First-principles data

1. PtSi [Pm-3m, #221], under 1.5 GPa: PBEsol volume 14.1 Å³/atom [measured: PtSi (Pnma) at ambient pressure: volume = 14.95 Å³/atom (diffraction)]
2. cubic V3Si: PW91 volume 13.0 Å³/atom [measured: volume = 13.24 Å³/atom (diffraction)]
3. Ir5B4 [P6_3/mmc, #194], +1% isotropic strain within the (0001) plane: PET-OMAD-S (machine-learned potential) volume 11.0 Å³/atom
4. theta-Al2O3 [C2/m], +3% biaxial strain in the (001) plane: PBE volume 10.1 Å³/atom [measured: unstrained Al2O3 (C2/m): volume = 9.37 Å³/atom (diffraction)]
5. CsTlTiH6 [P3m1, #156]: PBEsol volume 14.7 Å³/atom
6. ordered Ge0.25Si0.75 [P2/m, #10], -0.5% uniaxial strain parallel to [100]: PBE volume 21.2 Å³/atom
7. Al3NPAs [P3m1], +1% biaxial strain in the (0001) plane: r²SCAN volume 17.8 Å³/atom
8. KLaSn2O6 [P4/mmm], +2.4% biaxial strain in the (001) plane: MACE-MPA-0 (machine-learned potential) volume 14.3 Å³/atom
9. Ba4Ca3Mg13Ni4 [P4/m]: PBE volume 28.4 Å³/atom
10. YTi2Si2Sb [P4mm, #99], under 2 GPa: PBE volume 19.7 Å³/atom
11. Pb2SnS2Se [P3m1]: PET-OMAD-S (machine-learned potential) volume 25.9 Å³/atom
12. PdNi2 [Immm, #71], -0.75% uniaxial strain parallel to [001]: PBE volume 12.5 Å³/atom
13. GeSi2 [Imm2], +1.6% biaxial strain in the (001) plane: GFN1-xTB (tight binding) volume 23.1 Å³/atom
14. Sc3PbC [Pm-3m, #221], +1.5% isotropic strain within the (001) plane: PW91 volume 19.5 Å³/atom
15. Co3Ni2Si10 [Immm, #71], -3% isotropic strain within the (001) plane: PBEsol volume 12.1 Å³/atom
16. Pb2ZrSnO6 [I4mm, #107]: LDA volume 13.7 Å³/atom
17. TiTaCo6 [P4/mmm, #123], -2% uniaxial strain parallel to [100]: PBEsol volume 11.2 Å³/atom
18. ZnGaAlO4 [Imma, #74]: PBEsol volume 9.9 Å³/atom
19. cubic double perovskite Sr2CdWO6 [Fm-3m, #225], under 2 GPa: MACE-MPA-0 (machine-learned potential) volume 14.3 Å³/atom
20. NbRuN2 [P-6, #174], under 4.5 GPa: PBEsol volume 10.6 Å³/atom
21. skutterudite RhSb3: SevenNet-0 (machine-learned potential) volume 25.8 Å³/atom [measured: volume = 24.59 Å³/atom (diffraction)]
22. Cu4As2Se [P-6m2, #187]: r²SCAN volume 18.4 Å³/atom
23. SiGe2N4 [I-42d, #122], -0.5% isotropic strain within the (001) plane: WC volume 10.8 Å³/atom
24. beta1-Ni3Si: PBEsol volume 10.4 Å³/atom